First-principles data

In experiments on V3Si (Pm-3n) at ambient pressure, the volume is 13.30 Å³/atom (diffraction). According to PET-OMat-S (machine-learned potential), A15 V3Si (pressurized to 8 GPa) has a volume of 12.5 Å³/atom.

According to GFN1-xTB (tight binding), GaAlAs2 (space group P3m1) has a volume of 22.8 Å³/atom.

At the GGA-PBE level, Ge3Sc2Se3Te3 (space group C2/m, #12) shows a volume of 26.2 Å³/atom.

According to MACE-MPA-0 (machine-learned potential), Mg2CdZn2O5 (space group R3m) has a volume of 13.2 Å³/atom.

According to rev-vdW-DF2, MgGeO2 (space group Cmc21, #36) has a volume of 12.0 Å³/atom.

According to GFN1-xTB (tight binding), ordered Si0.5Ge0.5 (space group I-4m2, #119) has a volume of 23.1 Å³/atom.

As measured, PbTiO3 (P4mm) has a volume of 12.62 Å³/atom (298 K, diffraction). According to GGA-PBE, tetragonal PbTiO3 has a volume of 14.0 Å³/atom.

Measurements on Ta2O5 (Pmmm) find a volume of 12.73 Å³/atom (diffraction). According to SevenNet-0 (machine-learned potential), B-Ta2O5 (space group C2/c) has a volume of 12.4 Å³/atom.